formula	symmetry	system	measured	functional	calculated minimum direct band gap [eV]
1T-tin(IV) sulfide	-	+2% biaxial strain parallel to (0001)	unstrained SnS2 (P-3m1): smallest direct gap = 2.88 eV (optical measurement)	LDA	0.952
In3GaN4	P-4m2	-	-	HSEsol	0.858
rock salt calcia	-	-	smallest direct gap = 6.88 eV (NaCl structure, 2 K, at X)	GGA-PBE	4.019
K3BrO	Pm-3m	on the lattice of K3AuO	-	PBEsol+SOC	0.885
C	Fd-3m	at 16 GPa	C (diamond, Fd-3m) at ambient pressure: smallest direct gap = 7.3 eV (Γ25'v to Γ15c)	HSE06@PBE	7.061
tetragonal lead titanium oxide	-	-	-	TASK	3.025
MgCdS2	P-4m2	+3% biaxial strain in the (001) plane	-	GW (G₀W₀@PBE)	3.253
zinc blende aluminium arsenide	F-43m	under an applied pressure of 6 GPa	AlAs (F-43m) at ambient pressure: smallest direct gap = 3.1 eV (0 K, at zone centre)	HSE	3.443
AlB2N2P	I-4m2	-	-	HSE06@PBE	2.175
delafossite CuRhO2	R-3m	-	-	GGA-PBE	1.069
Ga3AlSb4	P-43m	-	-	GGA-PBEsol	0.277
cobalt arsenic sulfide	P213	-	-	HSE	1.999
zinc telluride	F-43m	(001) in-plane biaxial strain of +3%, no out-of-plane cell relaxation	unstrained ZnTe (F-43m): band gap = 2.26 eV	GGA-PBEsol	0.920
hexagonal diamond Si	P63/mmc	-1.5% biaxial strain in the (10-10) plane	unstrained Si (Fd-3m): smallest direct gap = 3.4 eV (298 K, at Γ)	B3LYP	2.141
rutile SnO2	P42/mnm	-1% biaxial strain in the (001) plane	unstrained SnO2 (rutile, P42/mnm): band gap = 3.7 eV (0 K)	MS2	1.493
K2NiF4-type K2MgF4	-	-	-	HSE06@PBE	9.083
rock salt barium sulphide	Fm-3m	+1.5% biaxial strain parallel to (111)	unstrained BaS (NaCl structure, Fm-3m): smallest direct gap = 3.94 eV (2 K, at X)	GW (G₀W₀@PBE)	3.596
cubic barium difluoride	Fm-3m	-	smallest direct gap = 11.0 eV (far-UV reflectance)	HSE	8.961
alpha-MgH2	P42/mnm	-	-	HSE06@PBE	5.793
chalcopyrite ZnSiAs2	I-42d	-	smallest direct gap = 2.13 eV (chalcopyrite, 298 K)	LDA	1.137
dicopper oxide	Pn-3m	+0.5% biaxial strain parallel to (001)	unstrained Cu2O (Pn-3m): band gap = 2.0 eV (0 K)	HSEsol	2.054
zinc blende indium(III) phosphide	-	-	band gap = 1.34 eV (zincblende, 300 K, direct)	GLLB-SC	1.468
wurtzite ZnO	P63mc	+3.6% biaxial strain in the (0001) plane	unstrained ZnO (P63mc): band gap = 3.2 eV (300 K)	HSE06+D3(BJ)	2.507
LiHF2	R-3m	-	-	GW (G₀W₀@PBE)	12.71
zinc-blende CdTe	F-43m	at 1.5 GPa	CdTe (cubic, F-43m) at ambient pressure: band gap = 1.45 eV	HSE03	1.390
calcite (calcium carbonate)	-	-	-	PBE0@PBE	8.154
wurtzite GeC	P63mc	+1% biaxial strain in the (0001) plane	-	GGA-PBEsol	2.576
2H-carborundum	-	+0.8% biaxial strain parallel to (0001)	unstrained SiC (cubic, F-43m): smallest direct gap = 6.0 eV (300 K)	PBEsol0	5.644
CaAlSiH	P3m1	-	-	HSE06@PBE	1.690
GaScN2	P3m1	-	-	HSEsol	3.512
InAl2P3	I-4m2	-	-	GGA-PBEsol	1.682
rutile-type silicon dioxide	-	[100] axis strained uniaxially by -1%	unstrained SiO2 (P42/mnm): optical gap = 8.75 eV (single crystal, 290 K, optical absorption threshold)	RPBE+D3	5.221